DFT results

Calculations on Ni2TlS2 in I4/mmm, No. 139 with rev-vdW-DF2 yield an electronic DOS in a window of about ±0.2 eV centered on the Fermi energy of 0.936 states/eV per atom. Experiment gives Ag3Sb (Pmm2) a volume of 18.93 Å³/atom (diffraction). Calculations on Ag3Sb in Pm-3m, No. 221 with PET-MAD-S 1.6 (machine-learned potential) yield an atomic volume of 19.3 Å³/atom. In experiments on InP (F-43m), the shear modulus is 33 GPa and the Young's modulus is 89 GPa. With r2SCAN+D3(BJ), we obtain for wurtzite indium monophosphide a Voigt–Reuss–Hill shear modulus of 34.23 GPa, a VRH-averaged elastic modulus E of 88.54 GPa, an elastic stiffness c11 of 120.8 GPa, an elastic stiffness c12 of 52.57 GPa and an elastic stiffness c13 of 38.79 GPa. Calculations on CuSn2ZnO4 in P4mm, No. 99 (external pressure of 0.5 GPa) with PBE+D3 yield an electronic DOS in a window of about ±0.2 eV centered on the Fermi energy of 0.224 states/eV per atom. Calculations on FeBr2 in P42/mnm with AM05 (remark: not the ground state; without LO-TO splitting) yield a top zone-centre optical mode of 201 cm^-1. With DFT (LDA), we obtain for In4SbAs3 in P3m1 an atomic volume of 29.1 Å³/atom. With PET-OMAD-S (machine-learned potential), we obtain for lanthanum dititanate pyrochlore (+3% biaxial strain in (001), no Poisson relaxation) a ΔE vs. the undeformed cell of 14.46 meV/atom and an average in-plane stress (tensile positive) of 6.468 GPa. Calculations on Pt2TlZn in P4/mmm, No. 123 with vdW-DF yield an electronic DOS in a window of about ±0.2 eV centered on the Fermi energy of 0.455 states/eV per atom and an average v_F of 5.345 10⁵ m/s. Calculations on SiSI2 in C2/m with DFT-r2SCAN yield an electronic DOS in a window of about ±0.2 eV centered on the Fermi energy of 0.417 states/eV per atom. With TASK, we obtain for Cd2MgS2Se in Imm2, No. 44 a hole effective mass (harmonic mean over directions) of 0.545 mₑ. With DFT-HSE06, we obtain for ordered Ge0.25Si0.75 in P3m1, No. 156 a calculated lowest direct band-gap energy E_dir of 1.290 eV. Calculations on bcc elemental ruthenium with EAM (force field) yield an E − E_hcp of 216.3 meV/atom. With DFT-PBE, we obtain for MgCu2O4 in I4_1/a, No. 88 (external pressure of 3 GPa) a hole effective mass (harmonic mean over directions) of 2.902 mₑ. Calculations on Co2PBr in P-6m2 (-0.5% biaxial strain in the (0001) plane) with DFT-PBE yield an atomic volume of 14.4 Å³/atom. Calculations on Zr2TiO6 in Immm, No. 71 with DFT-PBEsol yield a formation energy per atom of -3.29 eV/atom. Calculations on MgCu2TiO4 in C2/m (+2% biaxial strain in the (100) plane) with DFT-PBE yield a unit cell dimension a of 11.53 Å, a b-axis lattice constant of 3.122 Å, a c-axis length of 5.438 Å, a density of 4.530 g/cm³, a mean nearest-neighbour (NN) spacing of 1.891 Å and a minimum distance from O to its nearest neighbors of 1.842 Å. Calculations on ordered In0.5Ga0.5Te in R3m, No. 160 with PBE+D3(BJ) yield a density of 5.655 g/cm³, a mean nearest-neighbour (NN) spacing of 2.697 Å, a unit cell dimension a of 4.196 Å, a c-axis length of 25.40 Å and a mean Te-site bond distance (CN = 3) of 2.775 Å. Calculations on MnZnTiO4 in Imma, No. 74 (-0.75% strain applied along the [001] axis) with rigid-ion Morse (force field) yield a ΔE vs. the undeformed cell of 0.272 meV/atom and a tension-positive uniaxial stress of -1.020 GPa. With DFT-PBEsol, we obtain for SnZn3Zr4O12 in Im-3, No. 204 an elastic stiffness c44 of 62.48 GPa, a Poisson's ratio ν_H in the Hill approximation of 0.324, a longitudinal sound speed in the polycrystalline material of 7.049 km/s, a v_t (polycrystal) of 3.594 km/s and a Debye temperature (elastic) of 523.4 K. Calculations on Li3BiO4 in Pmn21 with DFT-PBE yield a calculated lowest direct band-gap energy E_dir of 1.358 eV. Calculations on palladium monoantimonide (PdSb) in P6_3/mmc, No. 194 (wurtzite-type initial configuration) with DFT-PBEsol yield an electronic DOS in a window of about ±0.2 eV centered on the Fermi energy of 0.651 states/eV per atom and a total energy with respect to the P63/mmc structure of 320.4 meV/atom. Calculations on Co2PtPd in Cmmm, No. 65 (without spin polarization) with DFT-PBE yield a calculated band gap of 0.00 eV. Calculations on WMoAl10 in P312 with EAM (force field) yield a bulk modulus of 69 GPa. With PW91, we obtain for TaTi5C4Si2 in P-3m1 (+6.75% shear strain between [1-100] and [11-20]) an electronic DOS in a window of about ±0.4 eV centered on the Fermi energy of 0.306 states/eV per atom.